Simulation summary

HSE06 run on tetragonal Sn3Sb2As (110) surface (#139), d_slab = 12.0 Å finished: calculated band gap = 0.00 eV
HSE06 run on anticotunnite lithium oxide (010) surface, d_slab = 9.3 Å finished: ionization potential = 4.68 eV
PBEsol run on tetragonal Ba2HFBr2 (#115) finished: calculated widest gap near the Fermi level = 3.636 eV, calculated gap between filled and empty levels = 3.636 eV
r²SCAN run on rhombohedral Ga2Zn3Se6 (#146), neutral Ga vacancy (V_Ga) (site 2 of 2), 44 atoms per supercell finished: mean outward shift of the defect site's first shell of neighbours = -0.134 Å, largest shift of a host atom = 0.172 Å
HSE06 run on rhombohedral NiBa3O4 (#167), Co dopant on a Ni site (Co_Ni), sublattice concentration 1/4 (remark: doubtful) finished: calculated widest gap near the Fermi level = 2.764 eV
r²SCAN run on cubic thallium manganese chloride, Cu dopant on a Mn site (Cu_Mn), sublattice concentration 1/6 finished: net spin moment of the cell = 4 μB, largest spin moment on one atom = 4.472 μB
LDA run on cubic Cr23C6 (#225) finished: density of states within about 0.4 eV of the Fermi level = 0.820 states/eV per atom
sX-LDA run on LiAg3Cu2P2S8 (C2) finished: calculated band gap = 2.51 eV
PBEsol run on LN-type zinc metastannate, Ag dopant on a Zn site (Ag_Zn), sublattice concentration 1/8 finished: net spin moment of the cell = 0.998 μB, largest spin moment on one atom = 0.398 μB
r²SCAN run on monoclinic AlIn3As2Sb2 (#8), Ge dopant on a Sb site (Ge_Sb) (site 1 of 4), sublattice concentration 1/8 finished: substitution energy = 0.88 eV
vdW-DF2 run on Rh5Ni (P4/mmm) (remark: doubtful: it includes the strain energy of another functional's geometry) finished: formation energy = 0.16 eV per atom
r2SCAN+D3(BJ) run on tetragonal SnAg3Ba (#107) finished: density of states within about 0.4 eV of the Fermi level = 0.396 states/eV per atom
PET-OMat-S (machine-learned potential) run on AgAlS2 (Pna21) finished: volume = 21.7 Å³ per atom [experiment: AgAlS2 (P3m1): volume 18.14 Å³/atom (diffraction)]
r²SCAN run on hexagonal Sn6Ta6La (#191), neutral Sn vacancy (V_Sn) (site 3 of 3), 26 atoms per supercell finished: mean outward shift of the defect site's first shell of neighbours = 0.029 Å, largest shift of a host atom = 0.270 Å
PET-OMat-S (machine-learned potential) run on orthorhombic Ga2Sr2BaSi2 (#71) finished: lowest optical phonon at the zone centre (negative if imaginary) = 69.09 cm⁻¹
PBEsol run on orthorhombic NiRuSi (#62) finished: density of states within about 0.4 eV of the Fermi level = 0.788 states/eV per atom, shear modulus (Hill average) = 101.0 GPa, Young's modulus (Hill average) = 268.3 GPa, Poisson's ratio (Hill average) = 0.328, longitudinal speed of sound in a polycrystal = 6.686 km/s, transverse speed of sound in a polycrystal = 3.379 km/s